## antiperovskite Mg3BiN
r2SCAN results
incompressibility: 81 GPa

## Na2O (space group Fm-3m)
r2SCAN results
volume: 13.8 Å³/atom
lab value: volume = 14.25 Å³/atom (diffraction)

## hexagonal CsVW2S6 (space group P-62m)
r2SCAN+rVV10 results
theoretical density: 5.24 g/cc
decomposition energy ΔE_d (compound minus competing phases): -12 meV atom⁻¹
cohesive energy: 5.22 eV atom⁻¹

## inverse spinel MgCo2O4 (space group Imma)
r2SCAN results
formation energy from the elements: -1.74 eV atom⁻¹

## orthorhombic Cs2K3O (space group Immm)
PBEsol results
modulus of rigidity: 3 GPa
elastic modulus (E): 7 GPa

## LiScSn3O8 (space group P63mc)
HSE06 results
net magnetization: 0.00 μ_B/atom

## La3CuN3 (space group P4/mmm)
r2SCAN with the coupling to phonons results
Sommerfeld coefficient γ (r2SCAN, SOC-corrected where applicable): 4.11 mJ/(mol K²)

## triclinic Hf2Ti3GeO12 (space group P-1)
r2SCAN results
incompressibility: 201 GPa

## triclinic KB3S5 (space group P1)
an independent-particle absorption spectrum (r2SCAN+rVV10, shifted to HSE06's gap) results
absorption onset (α = 1 μm⁻¹): 3.60 eV
independent-particle birefringence Δn in the long-wavelength limit: 0.309
polarization anisotropy of the absorption onset: 0.27 eV
independent-particle refractive index in the long-wavelength limit: 2.11
independent-particle electronic dielectric constant: 4.45
calculated offset of the absorption edge above E_g: 0.02 eV

## monoclinic Cr12O17S (space group P2/c)
r2SCAN+U results
volume: 10.1 Å³/atom

## orthorhombic Be5O4F2 (space group Amm2)
r2SCAN results
incompressibility: 164 GPa

## CdSiAs2 (space group P-4m2)
HSE06 results
calculated electronic band gap: 0.31 eV
lab value: CdSiAs2 (I-42d): band gap = 1.55 eV

## rhombohedral Bi2SbTe (space group R-3m)
G0W0 from r2SCAN results
G0W0 quasiparticle lifetime of electrons 2 eV above the Fermi level: 6.1 fs
hot-electron inelastic mean free path at 2 eV calculated with G0W0: 7.8 nm
hot-electron inelastic mean free path at 5 eV calculated with G0W0: 2.5 nm
τ_h at 2 eV (G₀W₀): 10.0 fs
G0W0 hole inelastic mean free path at 2 eV: 12.0 nm

## cubic SbNOF6 (space group Pa-3)
r2SCAN+rVV10 results
volume: 13.4 Å³/atom

## YNbB4 (space group P6/mmm), (10-14) surface
r2SCAN results
work function Φ: 3.65 eV

## tetragonal IrZnAl (space group I4mm)
HSE06 results
calculated electronic band gap: 0.00 eV

## monoclinic MgTe9 (space group C2), temperature: 600, bands: hse06, carriers: holes, doping: 19
phonons at Γ and the response to a field (r2SCAN+rVV10) results
DC dielectric constant specified in the AMSET settings: 36.6
effective polar optical phonon energy: 11 meV

## triclinic (BF3)(CF4)2(ClO2F) (space group P1), (011) surface plane
r2SCAN+rVV10 results
γ_surf: 0.10 J/m2

## tetragonal Y2ZnO2 (space group I4/mmm)
r2SCAN, for the best-conducting or the mean polarisation results
lowest plasmon energy for the electric field along the most conductive direction or averaged over directions: 3.35 eV

## rhombohedral ScTiTaWC4 (space group R3m)
PBEsol results
theoretical density: 9.83 g/cc
decomposition energy ΔE_d (compound minus competing phases): 38 meV atom⁻¹
density of states at the Fermi energy: 0.27 per eV per atom

## orthorhombic Sc3Zr2N5 (space group Immm), spin-orbit: if heavy
phonons alone in r2SCAN, at 300 K results
phonon-limited electrical resistivity at 300 K (r2SCAN, including any spin-orbit correction): 13.06 uOhm cm
electronic mean free path ℓ at T = 300 K from r²SCAN, with any spin–orbit coupling correction included: 12.0 nm

## orthorhombic Sb2TeS2 (space group Pnma), carriers: electrons
HSE06 results
smallest vertical energy difference, up to 5 eV, between the electron band and the next band near the conduction band edge in HSE06: 0.05 eV
limited electron density-of-states effective mass (HSE06): 0.83 mₑ

## triclinic Ge3Te2Cl6 (space group P-1)
r2SCAN+rVV10 results
net magnetization: 0.00 μ_B/atom

## cubic MgNi2Ge (space group Fm-3m)
r2SCAN results
formation energy from the elements: -0.24 eV atom⁻¹

## trigonal BeGa2ThN4 (space group P3_121), (10-12) surface plane
r2SCAN results
remark: may be polar
γ_surf: 1.61 J/m2

## BaMoO4 (space group P21/c), temperature: 400
r2SCAN+U results
lattice thermal conductivity along the c axis at 400 K (BTE, r2SCAN+U): 0.78 W m-1 K-1

## cubic perovskite CsCdBr3
HSE06 results
calculated minimum direct band gap: 2.42 eV
lab value: CsCdBr3 (P63/mmc): optical gap = 4.1 eV (experimental value quoted from earlier work)

## tetragonal Zn2AuInSn2Te8 (space group P-4), temperature: 600, bands: hse06, carriers: electrons, doping: 19
AMSET without the carriers' screening of phonons (r2SCAN's bands fitted to HSE06's, with spin-orbit coupling) results
AMSET electron drift mobility at T = 600 K: 73 cm²/Vs
AMSET electron mobility along the second-best axis at 600 K: 90 cm²/Vs
POP share of the total electron scattering rate at 600 K (pure crystal): 95 %
electron POP scattering rate at 600 K (undoped crystal): 49.9 per ps
electron mobility at n = 10¹⁹ cm⁻³ and 600 K (AMSET): 60 cm²/Vs
n-type electrical conductivity from AMSET at a carrier density of 10¹⁹ cm⁻³ and T = 600 K: 95 S/cm

## TiW3Re2 (space group P-3m1)
r2SCAN results
calculated electronic band gap: 0.00 eV

## rhombohedral Li3CrF6 (space group R3)
r2SCAN+U results
remark: the magnetic order is undecided
net magnetization: 0.30 μ_B/atom

## tetragonal Ti6Fe7 (space group I4/mmm)
r2SCAN results
modulus of rigidity: 100 GPa
elastic modulus (E): 251 GPa

## forsterite (Mg2SiO4) (space group Pnma), (100) surface plane
r2SCAN+rVV10 results
E_vac − E_VBM: 5.82 eV